We ran hybrid DFT (HSE06) on AlSr2AsO6 [Fm-3m] (+1% axial strain in the [111] direction) and found that its calculated min. direct gap is 3.197 eV. We ran DFT (r2SCAN) on AlGaPSb [Pmm2] (+3% (010) biaxial strain, out-of-plane dimension fixed) and found that its calculated min. direct gap is 0.397 eV. We ran hybrid DFT (HSE06) on wakefieldite (yttrium orthovanadate) and found that its calculated min. direct gap is 4.449 eV. Measurements on it find a band gap of 3.8 eV (zircon, single crystal, optical absorption and reflectance). When Rb2PtBr6 [Fm-3m] (on the lattice of Rb2PtCl6) is calculated with SOGGA11, the calculated min. direct gap is 1.725 eV. We ran AM05 on Zn4HgTe5 [R3m] and found that its calculated min. direct gap is 0.372 eV. We ran hybrid DFT (HSE06) on ZnHg2SeTe2 [Imm2] (-2.4% axial strain in the [100] direction) and found that its calculated min. direct gap is 0.252 eV, its total energy per atom referenced to zero strain is 2.943 meV per atom and its σ (uniaxial, tension positive) is -1.264 GPa. We ran hybrid DFT (HSE06) on CuAlO2 [Pna21] and found that its calculated min. direct gap is 2.172 eV. We ran HISS on Ga2AlB2N5 [R3m] and found that its calculated min. direct gap is 5.400 eV and its hole effective mass (harmonic mean over directions) is 0.740 m₀. We ran EV93 on HfIn2MgO6 [R3] (-4.5% axial strain in the [11-20] direction) and found that its calculated min. direct gap is 3.129 eV. We ran revM06 on silicon phosphide [P-3m1] (biaxially strained by +1% in the (0001) plane) and found that its calculated min. direct gap is 3.886 eV. When unstrained SiP (Cmc21) is measured, the band gap is 1.71 eV. When AuCa2O2Cl [R-3m] is calculated with hybrid DFT (HSE06), the calculated min. direct gap is 4.118 eV. When Al2RuTi [F-43m] (at 12 GPa) is calculated with B1WC, the calculated min. direct gap is 1.306 eV. When delafossite copper gallium oxide (biaxially strained by +1% in the (10-10) plane) is calculated with r²SCAN50, the calculated min. direct gap is 7.520 eV. In experiments on unstrained CuGaO2 (Pna21), the band gap is 1.47 eV (powder, diffuse reflectance absorption edge). When RbCsSc2Se4 [P-6m2] (on the lattice of RbCsSc2S4) is calculated with MN12-SX, the calculated min. direct gap is 2.845 eV. When Zn3CdMg2Se6 [P3m1] is calculated with BLYP, the calculated min. direct gap is 1.094 eV. We ran HISS on Mg4Zn4S5Se3 [R3m] and found that its calculated min. direct gap is 3.383 eV.